DFT results

## Ga3AsSb2(11-20) surface (No. 156), slab thickness = 4.2 Å
CHGNet 0.3.0 (machine-learned potential) results
γ_surf: 0.3 J/m2

## ZrNi5 (No. 216), nickel-site copper (CuNi) (16-fold site), on 1 of 20 sublattice sites
PET-OMat-S (machine-learned potential) results
ΔE_sub: -0.2 eV

## strontium fluoride, (111) thin film, roughly 10 Å in thickness, outermost F sites occupied by Cl
r²SCAN results
IP: 9.0 eV

## palladium diselenide (No. 205)
r²SCAN results
average volume per atom: 20 Å³ per atom
measured: PdSe2 (Pbca): volume 21.20 Å³/atom (diffraction)

## Pb6S5Se (No. 164)
GGA-PBE results
cell length a: 4.271 angstrom
lattice parameter c: 20.93 angstrom

## MnB2 (P6/mmm), (11-20) surface, 7.5 Å film
GGA-PBE results
remark: not the ground state
WF: 5.5 eV
measured: MnB2 (P6/mmm): work function 4.13 eV (298 K)

## TaIrO4 (Pmn21), V substituting for Ta, 1 in 4
GGA-PBE results
remark: doubtful: it includes the strain energy of another functional's geometry
ΔE_sub: 0.9 eV

## indium antimonide (No. 205)
GGA-PBEsol results
cell length a: 7.935 angstrom
mass per unit volume: 6.290 g cm⁻³
mean NN distance: 2.825 angstrom
closest atom–atom distance: 2.825 angstrom
measured: InSb (F-43m): density 5.77 g/cm³ (300 K)

## Nb2AsP (Imm2), (010) surface, 8.5 Å film
GGA-PBEsol results
mean NN distance: 2.506 angstrom
geometric slab thickness excluding atomic radii: 7.031 angstrom
closest atom–atom distance: 2.450 angstrom

## ordered W0.75Mo0.25Te2 (No. 6), tellurium-site bismuth (BiTe) (site 6 of 8), doped with 12.5% bismuth
rev-vdW-DF2 results
N(E) within ~0.4 eV of E_F: 0.413 states/eV per atom

## Li2AuGa (No. 216)
r²SCAN results
average volume per atom: 15 Å³ per atom
measured: volume 14.81 Å³/atom (diffraction)

## Ru3Co (C2/m), (001) surface, 13.7 Å film
r²SCAN results
N(E) within ~0.2 eV of E_F: 1.062 states/eV per atom
spin polarization near E_F: 6.90 %
maximum local spin moment: 1.670 μB